Simulation summary

crystal, space group, case, theory, result, experiment
HfSiC2, P-4m2, -, PET-OMAD-S (machine-learned potential), ΔH_f 0.01 eV atom⁻¹, -
In2AlAs2Sb, I-4m2, -, MACE-MPA-0 (machine-learned potential), ΔH_f -0.24 eV atom⁻¹, -
wurtzite boron nitride, -, +2% biaxial strain in the (10-10) plane, GW (G0W0@PBE), theoretical E_g^dir 9.993 eV, "BN (hexagonal (layered), P63/mmc): smallest direct gap = 6.42 eV (film, 300 K, photocurrent excitation spectroscopy)"
α-titanium, -, +1.6% biaxial strain in the (0001) plane, PET-MAD-S 1.6 (machine-learned potential), lowest ω_opt(Γ) (< 0 if imaginary) 113.0 cm-1, -